First-principles data

DFT-LDA gives In<sub>2</sub>Al<sub>2</sub>As<sub>3</sub>Sb (Pmm2) an average electron effective mass of 0.05 m_0.
DFT (r2SCAN) gives neutral V<sub>Mn</sub> in MnP (manganese phosphide) (Pnma) (cell size N<sub>atoms</sub> = 32) a N(E) within ~0.4 eV of E<sub>F</sub> of 0.451 states/eV per atom, a spin polarization ratio near the Fermi energy of -40.25 %, a cell spin magnetic moment of 21.06 Bohr magnetons and a max. atomic spin moment m<sub>s</sub> of 1.941 Bohr magnetons.
DFT (r2SCAN) gives a tetragonal copper(I) sulfide(001) slab (10.4-Å-thick slab) a computed lowest direct bandgap of 1.268 eV. As measured, Cu2S (monoclinic low chalcocite, P21/c) has a smallest direct gap of 1.47 eV (nanostructure, film, UV-visible reflectance).
DFT-LDA gives zinc blende cadmium telluride (F-43m) a lattice parameter along the a axis of 6.386 Å, a mass density of 6.122 g/cm³, a ⟨d<sub>NN</sub>⟩ of 2.765 Å and an average distance between Cd and its 4 nearest neighbours of 2.765 Å. As measured, it has a = 6.464 Å (zincblende) and a density of 5.9 g/cm³ (298 K).
PBE+D3(BJ) predicts that ScSbSe2Te (R3m) has an atomic volume of 26.1 Å^3/atom.
DFT (r2SCAN) predicts that N<sub>C</sub> in 2H-silicon carbide (P6<sub>3</sub>mc) (site fraction 1/18) has a substitution energy of 0.79 eV.
vdW-DF2 predicts that the (001) surface of LaNbO4 (I41/a) (11.5 Å film) has an E<sub>vac</sub> − E<sub>VBM</sub> of 7.00 eV.
MACE-MPA-0 (machine-learned potential) gives SnO<sub>2</sub> (tin dioxide) (P6<sub>4</sub>22) an atomic volume of 23.0 Å^3/atom. In the lab, SnO2 (P42/mnm) shows a volume of 11.97 Å³/atom (diffraction).
DFT (PBE) predicts that N substituting for O (site 3 of 3) in Ruddlesden–Popper Sr3Ti2O7 (I4/mmm) (14.3% N) has a cell spin magnetic moment of 1 Bohr magnetons and a max. atomic spin moment m<sub>s</sub> of 0.567 Bohr magnetons.
DFT (PBEsol) predicts that As<sub>Ge</sub> in Ta<sub>6</sub>SnGe (Pm-3) (site fraction 1/4) has a lattice parameter along the a axis of 5.192 Å, a doped-site bond distance d<sub>avg</sub>, averaged over the 12 nearest neighbours of 2.894 Å and a ΔV<sub>atom</sub>/V<sub>atom</sub> of -0.122 %.
DFT (PBEsol) predicts that a Pd<sub>3</sub>B(001) slab (Pnma) (9.7-Å-thick slab) has a ⟨d<sub>NN</sub>⟩ of 2.095 Å, a film thickness measured between the outermost atomic centers of 7.944 Å and a minimum atomic pair distance r<sub>min</sub> of 2.019 Å.
DFT (PBEsol) gives the (11-20) surface of ilmenite NaSbO3 (R-3) (10.7 Å film) an electron affinity χ of 4.94 eV.
DFT (PBEsol) gives a MgHg<sub>4</sub>Te<sub>5</sub>(100) slab (I-4m2) (4.6-Å-thick slab) a surface energy γ of 0.18 J/m².
SevenNet-0 (machine-learned potential) predicts that InGaSb2 (P3m1) has an elastic constant C<sub>44</sub> of 12.40 GPa, a Poisson's ratio (Hill) of 0.343, an empirically estimated Vickers hardness of 1.893 GPa, a longitudinal sound velocity v<sub>l</sub> (polycrystalline) of 3.135 km s⁻¹, a polycrystalline transverse sound velocity of 1.532 km s⁻¹ and a Debye temperature from elastic constants of 159.3 K.
DFT (PBE) gives neutral V<sub>O</sub> (next to 2 Si and 1 Ti) in TiSiO<sub>4</sub> (titanium orthosilicate) (Cmmm) (cell size N<sub>atoms</sub> = 24) a mean outward displacement of first-shell atoms from the defect site of 0.290 Å and a maximum displacement of a host atom from its unrelaxed position of 0.340 Å.
DFT (PBEsol) predicts that a 2D sheet of 3R-tantalum diselenide (2L) has a N(E) within ~0.2 eV of E<sub>F</sub> of 0.789 states/eV per atom.
PBE+D3(BJ) predicts that Sn<sub>3</sub>S<sub>2</sub>Se<sub>4</sub> (C2/m) has a computed lowest direct bandgap of 0.701 eV.
PBE+D3(BJ) gives a 2D sheet of NbSe<sub>2</sub> (niobium diselenide) (P6<sub>3</sub>/mmc) (2L) a ⟨d<sub>NN</sub>⟩ of 2.596 Å, a vertical height h between the lowest and highest atoms of 9.460 Å and an average interlayer distance d of 6.089 Å.
DFT (PBE) gives N<sub>C</sub> in a sheet of YCBr (x_N = 12.5%) a vertical height h between the lowest and highest atoms of 6.680 Å, an average distance from the dopant site to its nearest neighbor of 1.353 Å and a ΔA<sub>atom</sub>/A<sub>atom</sub> of -0.146 %.
DFT-LDA gives P<sub>S</sub> (site 2 of 3) in Zr<sub>2</sub>S<sub>3</sub>Se (P3m1) (site fraction 1/12) (remark: doubtful) a N(E) within ~0.4 eV of E<sub>F</sub> of 0.360 states/eV per atom.
DFT (PBEsol) gives a TiVO<sub>4</sub>(100) slab (P-42<sub>1</sub>m) (4.6-Å-thick slab) a ⟨d<sub>NN</sub>⟩ of 1.791 Å, a film thickness measured between the outermost atomic centers of 4.244 Å and a minimum atomic pair distance r<sub>min</sub> of 1.765 Å.
DFT (PBE) gives an In<sub>2</sub>GaPAs<sub>2</sub>(11-20) slab (P3m1) (4.2-Å-thick slab) an E<sub>vac</sub> − E<sub>VBM</sub> of 5.28 eV.
MACE-MPA-0 (machine-learned potential) predicts that a NiCu<sub>5</sub>(010) slab (Cmmm) (5.3-Å-thick slab) has a surface energy γ of 1.38 J/m².
DFT (PBE) gives neutral Cd<sub>Mg</sub> in Mg<sub>3</sub>CdTe<sub>4</sub> (P-43m) (32-atom supercell, elemental reference states) a ΔE<sub>f</sub> of 0.85 eV.
Stillinger-Weber (force field) predicts that Cd<sub>2</sub>TeS (P-4m2) has an atomic volume of 29.1 Å^3/atom.
DFT (PBE) predicts that a rutile vanadium dioxide(001) slab (7.0-Å-thick slab) (remark: doubtful: it includes the strain energy of another functional's geometry) has a surface energy γ of 1.38 J/m².
PBE+D3(BJ) predicts that WHfMo2S5Se3 (Pm) has a N(E) within ~0.4 eV of E<sub>F</sub> of 0.272 states/eV per atom and an E<sub>mix</sub> (ref. WMo<sub>3</sub>S<sub>5</sub>Se<sub>3</sub> and WHf<sub>3</sub>S<sub>5</sub>Se<sub>3</sub>, both Pm) of 33.76 meV per atom.
optB88-vdW predicts that neutral Pt<sub>Se</sub> (site 2 of 4) in Pt<sub>5</sub>S<sub>2</sub>Se<sub>8</sub> (P-3m1) (45-atom supercell, elemental reference states) (remark: doubtful: it includes the strain energy of another functional's geometry) has a ΔE<sub>f</sub> of 0.65 eV.
DFT (PBE) gives Tc (Fm-3m) a lattice parameter along the a axis of 3.868 Å.
r2SCAN+D3(BJ) predicts that PtSTe (P-3m1) has a lattice parameter along the a axis of 3.816 Å and a lattice constant c of 9.927 Å.
DFT (PBEsol) predicts that neutral V<sub>Ca</sub> (4-fold site) in Ca<sub>3</sub>SnH<sub>2</sub> (Cmcm) (cell size N<sub>atoms</sub> = 24) (remark: doubtful) has a cell spin magnetic moment of 0.191 Bohr magnetons and a max. atomic spin moment m<sub>s</sub> of 0.020 Bohr magnetons.
DFT-LDA gives a 2D sheet of MgZnCl<sub>4</sub> (C2/m) (2L) an electron affinity χ of 3.84 eV.